compound  space group  system  method  remark  result  measured
GaS  -  2D sheet  DFT-PBE  -  electron band mass 0.55 m₀  -
ZrSiS  P4/nmm  +1% biaxial strain in the (001) plane  DFT (r2SCAN)  -  elastic strain energy 3.038 meV per atom; mean in-plane normal stress in the tension-positive convention 2.800 GPa  -
Ru3IrO8  Cmmm  +2% biaxial strain in the (010) plane  DFT (r2SCAN)  doubtful  longest O bond length in the first coordination shell 2.028 Å  -
hexagonal NbBiC2  No. 186  at 1 gigapascals  PBE+D3(BJ)  -  theoretical energy gap 0.2 eV  -
TiMnGa2  Cmmm  -  DFT-PBE  -  magnetic moment 0.5 μ_B/atom  -
trigonal ordered MoS0.75Se1.25  No. 156  biaxial ε∥ = +0.8%, (0001) plane  PBE+D3(BJ)  -  elastic strain energy 1.769 meV per atom; mean in-plane normal stress in the tension-positive convention 1.950 GPa  -
tetragonal SnRuBa2O6  No. 123  biaxial ε∥ = +1%, (001) plane  MACE-MPA-0 (machine-learned potential)  -  elastic strain energy 2.128 meV per atom; mean in-plane normal stress in the tension-positive convention 2.349 GPa  -
GeS  -  2D sheet  DFT-PBE  doubtful  electron affinity (EA) 4.1 eV  -
trigonal WTaS3Se  No. 156  biaxial ε∥ = +2%, (0001) plane  PBE+D3(BJ)  -  lattice strain perpendicular to the (0001) planes -0.530 %  -
cubic PdCs2I6  No. 225  uniaxially strained by -2% along [110]  MACE-MPA-0 (machine-learned potential)  without LO-TO splitting  maximum zone-center phonon frequency (no LO-TO splitting) 183 cm-1  -
hexagonal WSeTe  No. 187  -  GW (G0W0@PBE)  -  theoretical Eg^dir 0.997 eV  -
monoclinic PbGe5  No. 4  biaxial ε∥ = -1%, (001) plane  DFT-PBEsol  -  cell length a 5.987 Å; unit cell dimension b 6.014 Å; c 7.447 Å; ρ_calc 7.066 g/cc; nearest-neighbor distance averaged over all atoms 2.529 Å; shortest Pb–X distance (X in the first shell) 2.782 Å  -
monoclinic Sn2MgCd3O8  No. 6  +2% (100) biaxial strain, out-of-plane dimension fixed  PW91  -  theoretical energy gap 0.8 eV  -
rhombohedral Hf2Si3CGe4  No. 160  -  DFT-PBEsol  -  V/N 17 A^3/atom  -
trigonal AlInCu2O4  No. 164  +1.6% (0001) biaxial strain, out-of-plane dimension fixed  DFT-PBEsol  doubtful  reciprocal of the direction-averaged inverse hole effective mass 3.073 m₀  -
tetragonal CuIn  No. 123  -  DFT-PBE  -  V/N 18 A^3/atom  -
rhombohedral Zr2SrBaO6  No. 160  -  DFT (r2SCAN)  -  theoretical Eg^dir 3.776 eV  -
trigonal BiGaO4  No. 152  -  SevenNet-0 (machine-learned potential)  -  second-order elastic constant C44 6.27 GPa; isotropic Poisson ratio (VRH) 0.373; aggregate compressional wave velocity VP 2.133 km/s; aggregate shear-wave velocity VS 0.961 km/s; θD from elastic constants 127.9 K  -
InAlAsBi  P3m1  on the lattice of InAlAsSb  DFT (r2SCAN)  -  wavenumber of the lowest-lying optical phonon at the Brillouin zone centre (negative if imaginary) 21.12 cm-1  -
tetragonal ZrAl2CaO6  No. 123  -  rigid-ion Morse (force field)  -  wavenumber of the lowest-lying optical phonon at the Brillouin zone centre (negative if imaginary) -133.0 cm-1  -
1T-TaSe2  P-3m1  -1.5% biaxial strain in the (0001) plane  rev-vdW-DF2  -  V/N 22 A^3/atom  unstrained TaSe2 (P63/mmc): volume = 21.67 Å³/atom (diffraction)
orthorhombic CrO3  No. 40  -  DFT (r2SCAN)  -  theoretical Eg^dir 2.067 eV  band gap = 2.0 eV
orthorhombic HfY2O5  No. 63  lattice fixed to that of Y2TiO5  DFT-PBE  -  nearest-neighbor distance averaged over all atoms 2.082 Å; average distance from the Hf site to its 2 nearest neighbors 1.994 Å  -
CdMnS2  R3m  -  DFT-PBEsol  not the ground state  ρ_calc 4.200 g/cc; nearest-neighbor distance averaged over all atoms 2.415 Å; cell length a 4.027 Å; c 19.55 Å; shortest interatomic distance involving Cd 2.510 Å  -
rhombohedral In2CO  No. 166  uniaxially strained by -1.6% along [0001]  DFT-PBE  -  theoretical energy gap 0.0 eV  -
trigonal ordered In0.5Al0.5N  No. 156  uniaxially strained by -1% along [0001]  DFT-PBEsol  -  wavenumber of the lowest-lying optical phonon at the Brillouin zone centre (negative if imaginary) 143.5 cm-1  -
tetragonal Ti2ZrBa3O9  No. 123  -  rigid-ion Morse (force field)  -  V/N 14 A^3/atom  -
orthorhombic CoFe2  No. 69  +1.5% (010) biaxial strain, out-of-plane dimension fixed  DFT (LDA)  -  magnetic moment 2.3 μ_B/atom  -
monoclinic WP2  No. 12  uniaxially strained by -1.5% along [010]  DFT-PBEsol  -  near-Fermi-level density of states (DOS, window half-width ≈ 0.2 eV) 0.263 states/eV per atom; elastic strain energy 3.114 meV per atom; stress along the uniaxial loading direction (positive for tension) -4.489 GPa  -
β-Si3N4  No. 176  biaxial ε∥ = -0.5%, (10-10) plane  PET-MAD-S 1.6 (machine-learned potential)  -  elastic strain energy 0.750 meV per atom; mean in-plane normal stress in the tension-positive convention -2.348 GPa  -
trigonal CuGe2TiO5  No. 156  -  DFT (LDA)  -  V/N 13 A^3/atom  -
Se5S  P1  -1% uniaxial strain along [001]  DFT (LDA)  -  electron band mass 0.10 m₀  -